First-principles data

Compound & Symmetry & Case & Functional & Average volume per atom [Å3/atom] & measured \\
\hline
CdHgSe2 & P-4m2 & -4.5% biaxial strain in the (001) plane & PET-OMat-S (machine-learned potential) & 29.4 & - \\
ordered Si$_{0.5}$Ge$_{0.5}$ & P$\bar{6}$m2 & - & MACE-MPA-0 (machine-learned potential) & 21.8 & - \\
TaNb$_{2}$N$_{3}$ & Amm2 & - & GGA-PBEsol & 10.6 & - \\
FeZn$_{13}$ & C2/m & biaxially strained by +0.5% in the (001) plane & AM05 & 13.3 & unstrained FeZn13 (C2/m): volume = 14.66 Å³/atom (293 K, diffraction) \\
WTiS$_{4}$ & Imma & - & GGA-PBEsol & 17.6 & - \\
manganese aluminum (MnAl) & Pm$\bar{3}$m & - & GGA-PBEsol & 12.4 & - \\
Ti$_{2}$Fe$_{4}$O$_{9}$ & Cc & - & PBE+U & 10.8 & - \\
indium monotelluride (InTe) & C2/m & - & PBE+D3(BJ) & 30.5 & InTe (Fm-3m): volume = 29.22 Å³/atom (diffraction) \\
β-cobalt & - & - & LDA & 10.0 & volume = 11.13 Å³/atom (291 K, diffraction) \\
ordered Ge$_{0.25}$Sn$_{0.75}$O$_{2}$ & P312 & - & GGA-PBEsol & 22.1 & - \\
HfW$_{2}$MoN$_{4}$ & P$\bar{3}$m1 & biaxially strained by +2.4% in the (11$\bar{2}$0) plane & r²SCAN & 10.8 & - \\
TaVMoO$_{8}$ & Cm & biaxially strained by -3% in the (100) plane & r²SCAN & 12.9 & - \\
In3Ga4AlAs8 & Pm & -2% biaxial strain in the (001) plane & GGA-PBE & 25.1 & - \\
GeSb$_{2}$Se$_{4}$ & I$\bar{4}$m2 & - & LDA & 24.8 & - \\
wurtzite aluminum antimonide & P6$_{3}$mc & biaxially strained by +0.75% in the (0001) plane & GGA-PBEsol & 29.7 & unstrained AlSb (F-43m): volume = 28.86 Å³/atom (diffraction) \\
TaSbO$_{5}$ & I4mm & - & GGA-PBEsol & 18.4 & - \\